Simulation summary

crystal  symmetry  system  method  remark  maximum zone-center phonon frequency (no LO-TO splitting) [cm⁻¹]  experiment
intermetallic Ta₂Cd  Fmmm, No. 69  -  PET-MAD-S 1.6 (machine-learned potential)  without LO-TO splitting  163  -
intermetallic Ba₃ScPt₄  P4/mmm, No. 123  -  DFT-PBEsol  without LO-TO splitting  212  -
intermetallic CrCo₇  P4/mmm, No. 123  -  MEAM (force field)  without LO-TO splitting  247  -
FeMn₄Ni₄Ru₃Sn₄  P4̄3m, No. 215  -  MACE-MPA-0 (machine-learned potential)  without LO-TO splitting  228  -
intermetallic Ti₂ZrCo₃  P4/mmm, No. 123  -  MACE-MPA-0 (machine-learned potential)  without LO-TO splitting  270  -
C₁₆H₁₅  P1̄, No. 2  pressurized to 1 GPa  r²SCAN+D3(BJ)  without LO-TO splitting  3192  -
Nb4Mn4Ni4GaSi3  P-43m  -  MACE-MPA-0 (machine-learned potential)  without LO-TO splitting  292  -
SnSe (stannous selenide)  -  sheet, ε_biax = +3% in plane  DFT-PBEsol  without LO-TO splitting  206  -
Cu₂GeSb₂SiTi₂  P4̄m2, No. 115  -  DFT-PBEsol  without LO-TO splitting  298  -
C₇H₆As₂  P2₁, No. 4  -  rVV10  without LO-TO splitting  3102  -
Ga2Al2B3As7  R3m  -  MACE-MPA-0 (machine-learned potential)  without LO-TO splitting  506  -
intermetallic FeGa₂Al₆  P6̄2m, No. 189  -  PET-OMat-S (machine-learned potential)  without LO-TO splitting  312  -
intermetallic Nb₆Mo₅Ti  Immm, No. 71  -  PET-OMat-S (machine-learned potential)  without LO-TO splitting  252  -
Ga₄InN₄Sb  Cm, No. 8  -  SevenNet-l3i5 (machine-learned potential)  without LO-TO splitting  469  -
LaPd6As  P4/mmm  -  DFT-PBEsol  without LO-TO splitting  194  -
Co5Pd4  I4/mmm  -  PET-OMat-S (machine-learned potential)  without LO-TO splitting  250  -
ZrGeO₄ (zirconium orthogermanate)  Cmmm, No. 65  -  DFT-PBEsol  without LO-TO splitting  781  ZrGeO4 (I41/a): highest zone-centre phonon = 802 cm⁻¹ (powder, Raman spectroscopy)
intermetallic SrCaMgAl₇  P4̄m2, No. 115  -  PET-OMat-S (machine-learned potential)  without LO-TO splitting  375  -
Bi₃Sb  Im3̄m, No. 229  -  DFT-PBEsol  without LO-TO splitting  81  -
PbGeSi4N8  I-4  -  PET-OMat-S (machine-learned potential)  without LO-TO splitting  956  -
CuZrF6  I4/m  -  DFT-PBEsol  without LO-TO splitting  649  -
MoS₃SeW  -  sheet, uniaxial strain of -1% in the sheet plane, transverse to the shortest primitive vector  Stillinger-Weber (force field)  without LO-TO splitting  490  -
intermetallic Fe₂Pt₂Ni₇  C2/m, No. 12  -  PET-OMat-S (machine-learned potential)  without LO-TO splitting  265  -
PdNi2In  P4/mmm  -  DFT-PBEsol  without LO-TO splitting  242  -